DD-r²SCANH with spin-orbit coupling gives orthorhombic AsO2 in Pnma, No. 62 a calculated band gap of 7.28 eV. HSE06 predicts that rhombohedral KLaTi2O6 in R3, No. 146 has a calculated band gap of 3.78 eV. GW (G0W0@r²SCAN) predicts that CsGeBr3 in P4mm (start: r²SCAN) has a calculated band gap of 1.52 eV. HSE06 gives hexagonal ScGe2Cl6F in P-6m2, No. 187 a calculated band gap of 1.72 eV. HSE06 predicts that LiBH3 in C2/c has a calculated band gap of 6.00 eV. r2SCAN predicts that monoclinic BaLaF5 in Cm, No. 8 has a calculated band gap of 6.72 eV. HSE06 gives monoclinic TaICl6 in C2, No. 5 a calculated band gap of 2.74 eV. HSE06 predicts that trigonal BaInPbH in P3m1, No. 156 has a calculated band gap of 0.15 eV. r²SCAN+rVV10 predicts that orthorhombic LaRhSb in Pnma, No. 62 has a calculated band gap of 0.00 eV. As measured, it has a band gap of 0 eV (a metal, no gap). HSE06 predicts that alpha-BiI has a calculated band gap of 1.22 eV. When it is measured, the band gap is 0.17 eV (roughly, a direct gap, at 80 K, by angle-resolved photoemission, on a single crystal). HSE06 gives trigonal RbNa2Au3Bi2 in P-3m1, No. 164 a calculated band gap of 0.35 eV. r²SCAN+rVV10 gives tetragonal CsPt2Ge2 in I4/mmm, No. 139 a calculated band gap of 0.00 eV. DD-r²SCANH with spin-orbit coupling gives rhombohedral BaSrNH in R-3m, No. 166 a calculated band gap of 3.19 eV. HSE06 gives Al3NbO6 in R3m a calculated band gap of 2.46 eV. HSE06 predicts that monoclinic CsGaTe2 in C2/c, No. 15 has a calculated band gap of 2.13 eV. DD-r²SCANH with spin-orbit coupling gives tetragonal Zn4P2Se in I-4m2, No. 119 a calculated band gap of 1.20 eV. r²SCAN+rVV10 gives trigonal InSeBr in P3m1, No. 156 a calculated band gap of 1.72 eV. HSE06 predicts that hexagonal KSrBi in P63/mmc, No. 194 has a calculated band gap of 0.27 eV. r²SCAN+rVV10 gives orthorhombic CsLiThSe3 in Cmcm, No. 63 a calculated band gap of 2.80 eV. GW (G0W0@r²SCAN) predicts that rhombohedral Na2Li2CaP2 in R-3m, No. 166 (start: r²SCAN) has a calculated band gap of 2.44 eV. HSE06 gives Cs2Zn(N3)4 in Pca21 a calculated band gap of 5.31 eV. HSE06 predicts that trigonal HgAsO3 in P-31m, No. 162 has a calculated band gap of 2.55 eV. r²SCAN+rVV10 predicts that monoclinic MgMoO4 in P2/c, No. 13 has a calculated band gap of 2.70 eV. Experimentally, MgMoO4 (C2/m) has a band gap of 4.97 eV (single crystal, optical absorption edge). r2SCAN gives orthorhombic CaMgGe in Pnma, No. 62 a calculated band gap of 0.20 eV. DD-r²SCANH with spin-orbit coupling gives BaSeO4 in I41/a a calculated band gap of 8.03 eV. HSE06 gives orthorhombic Ga2Se3 in C2221, No. 20 a calculated band gap of 1.77 eV. As measured, Ga2Se3 (β, Cc) has a band gap of 2.04 eV (77 K, indirect, electroabsorption). an optimally tuned hybrid with spin-orbit coupling gives cubic AgScS2 in Fd-3m, No. 227 a calculated band gap of 2.53 eV. HSE06 gives pyrite-type CdS2 in Pa-3 a calculated band gap of 2.19 eV. HSE06 predicts that Tc5ZnGa3Si6 in P-1 has a calculated band gap of 1.10 eV. HSE06 predicts that θ-TaN in P-6m2, No. 187 has a calculated band gap of 0.00 eV. In experiments on TaN (ε, hexagonal, P-62m), the band gap is 0 eV (a metal, no gap). vdW-DF3-opt2 gives trigonal Cs2Ag3Cl in P321, No. 150 (ISPIN = 1) a calculated band gap of 0.00 eV. HSE06 gives monoclinic WTeO5 in P21, No. 4 a calculated band gap of 3.93 eV.